First-principles data

WCoNi2 [I4/mmm]; PBEsol; volume per atom: 11.4 Å3/atom
Sc2Cu2Sn [P4/mbm], (100) surface, 10.6 Å film; N12 (remark: doubtful); DOS within ~0.2 eV of E_F: 0.832 states/eV per atom
orthorhombic MgCuHfO4 [Imma]; SOGGA; theoretical band gap: 0.00 eV
BaPb3 [R-3m], (0001) surface, 5.7 Å film; HSE12s (remark: doubtful: it includes the strain energy of another functional's geometry); surface energy σ: 0.33 J/m^2
tetragonal Rb2CrCl4 [I4/mmm], (100) slab, film 5.0 angstroms in thickness; SevenNet-0 (machine-learned potential); surface energy σ: 0.13 J/m^2
VTa4NbC6 [P-3m1], neutral V vacancy, 48-atom cell; r2SCAN+SOC; DOS within ~0.4 eV of E_F: 0.333 states/eV per atom
tetragonal Co2WSi2 [I4/mmm], Ti_{W}, sublattice concentration 1/5; HSE06 (remark: doubtful: the average over energy may be far from the value at the Fermi level itself, and can even change the other way); DOS within ~0.4 eV of E_F: 0.261 states/eV per atom
tetragonal Sc5Sb4S [I4/mmm]; PET-MAD-S 1.6 (machine-learned potential) (remark: without LO-TO splitting); highest Γ-point phonon frequency: 290 cm^-1
orthorhombic YPt2Ge [Pnma]; PBEsol; bulk modulus B_0: 156 GPa
hexagonal LaPtPdIn [P-6m2], (11-20) slab, film 9.2 angstroms in thickness; optB88-vdW; vacuum work function: 3.84 eV
rhombohedral LaZrN2 [R-3m], Mo_{Zr}, sublattice concentration 1/7; BEEF-vdW; substitution energy: 3.35 eV
tetragonal Fe13Co3 [P4/mmm]; HSE06; theoretical band gap: 0.00 eV
cubic Ba2LaRuO6 [Fm-3m]; PBEsol (remark: not the ground state); heat of formation: -2.45 eV atom⁻¹
GaAl5As3Sb3 [P3m1], S substituting for As (next to 1 Al and 3 Ga), 1 in 12; HSE06; substitution energy: 0.40 eV
Mn2ZrGe2 [I4/mmm], (100) surface, 3.8 Å film; r²SCAN; net magnetic moment μ: 1.59 μB per atom
tetragonal UNI [P4/nmm]; SevenNet-l3i5 (machine-learned potential); volume per atom: 26.0 Å3/atom; vs measured: volume = 24.43 Å³/atom (diffraction)
tetragonal Y5Pd4Ga [P4/mmm], (110) slab, film 9.8 angstroms in thickness; PBEsol; surface energy σ: 1.16 J/m^2
monoclinic Sn2PtS6 [C2/m]; optB88-vdW; hole effective mass (harmonic mean over directions): 0.645 mₑ
tetragonal Sc2ZrGaN [P4/mmm], N_{i} (q = 0), 40-atom supercell; r2SCAN+SOC; DOS within ~0.4 eV of E_F: 0.471 states/eV per atom
tetragonal K3InBr4 [I4/mmm], V_{In} (q = 0), supercell size: 32 atoms, reference: pure elements; r²SCAN; formation energy: 0.70 eV
tetragonal Mg3La4Ag [P4/mmm], Pd_{Ag}, sublattice concentration 1/4; r2SCAN+SOC (remark: doubtful: it includes the strain energy of another functional's geometry); substitution energy: -1.01 eV
orthorhombic Rb3TaS2Se2 [Fmm2]; PBEsol; hole effective mass (harmonic mean over directions): 1.279 mₑ; shear modulus (VRH average): 6.43 GPa; modulus of elasticity (Hill average): 17.09 GPa; Poisson's ratio ν_H in the Hill approximation: 0.329; speed of sound (longitudinal, polycrystalline): 2.481 km s⁻¹; S-wave velocity of the polycrystalline material: 1.253 km s⁻¹
AgNCO [P21/m], Se substituting for Ag, 1 in 8; vdW-DF-cx (remark: doubtful: it includes the strain energy of another functional's geometry); substitution energy: 1.54 eV
rhombohedral In3Al2Sb5 [R3m], (11-20) slab, film 4.5 angstroms in thickness; r²SCAN; ionisation energy: 5.17 eV